First-principles data

C, P substituting for C in a sheet, 12.5% P
functional: PBE+D3
remark: doubtful
workfunction: 4.35 eV

HfSnGe2O8 in No. 119
functional: DFT (PBEsol)
polycrystalline shear modulus in the Voigt-Reuss-Hill approximation: 83.38 GPa
VRH-averaged elastic modulus E: 219.6 GPa
single-crystal elastic constant C11: 350.3 GPa
single-crystal elastic constant C12: 73.43 GPa
single-crystal elastic constant C13: 137.0 GPa
single-crystal elastic constant C33: 433.3 GPa

Co in Fm-3m
functional: r2SCAN+rVV10
mean density of states in a window of roughly ±0.4 eV centred on EF: 0.715 states/eV per atom
spin polarization near the Fermi level: -68.08 %
highest spin moment of any atom: 1.858 μ_B
observed: Co (cubic close-packed (fcc), nanocrystalline, Fm-3m): ordered moment 1.8 μB (film, 21.6 nm, for Co, 300 K, SQUID magnetometry)

HfNb3N4 in No. 44, neutral vacant Nb site (site 1 of 2), 32-atom cell, chemical potentials of the pure elements
functional: PET-MAD-S 1.6 (machine-learned potential)
energy of formation: 1.72 eV